Simulation summary

With GFN1-xTB (tight binding), we obtain for zinc-blende BAs (at p = 3 GPa) a cell volume per atom of 12.8 A^3/atom. Experiment gives BAs (F-43m) at ambient pressure a volume of 13.63 Å³/atom (diffraction).